1:2 ordered perovskite Ba3MgNb2O9; HSE06+D3 (remark: of the electrons alone, at long wavelengths); refractive index (RI): 2.07; refractive index anisotropy (Δn): 0.0275
LiH (Fm-3m); DFT-LDA; formation energy: -0.55 eV/atom; vs observed: formation enthalpy -90.5 kJ/mol (298.15 K)
GdIn3 (Pm-3m); r2SCANh; atomic volume: 24.8 Å³ per atom
Fe2GeO4 (Fd-3m); optB86b-vdW; spin moment of iron: 3.40 μB; vs observed: ordered moment 4.05 μB (for Fe, 1.8 K, neutron powder diffraction)
chalcopyrite ZnGeAs2 (I-42d, #122), r2SCAN-optimized structure; G₀W₀@HSE06; theoretical bandgap: 1.23 eV; vs observed: band gap 1.15 eV (chalcopyrite, 300 K)
A15 Cr3Ir; vdW-DF-cx (remark: in its own antiferromagnetic order); magnetic moment: 0.00 μB per atom
Na2Ti2As2O (I4/mmm, #139); r2SCANh; theoretical bandgap: 0.47 eV
Re2O7 (P212121, #19); vdW-DF2; formation energy: -1.86 eV/atom; vs observed: formation enthalpy -1250 kJ/mol (298 K)
SrGa2S4 (Fddd); r2SCAN meta-GGA; static dielectric constant κ: 8.7; vs observed: static permittivity 14 (orthorhombic)
olivine-type Mg2GeSe4, r2SCAN-optimized structure; G₀W₀@HSE06; theoretical bandgap: 3.20 eV; vs observed: band gap 2.02 eV (orthorhombic, single crystal)
dolomite CaMg(CO3)2 (R-3, #148); HSE06, Reuss's bound, as under hydrostatic pressure; bulk modulus B0: 90 GPa; vs observed: bulk modulus 94.1 GPa (dolomite, single crystal, high-pressure single-crystal X-ray diffraction)
α-Ti3AlC2; HSEsol; atomic volume: 12.3 Å³ per atom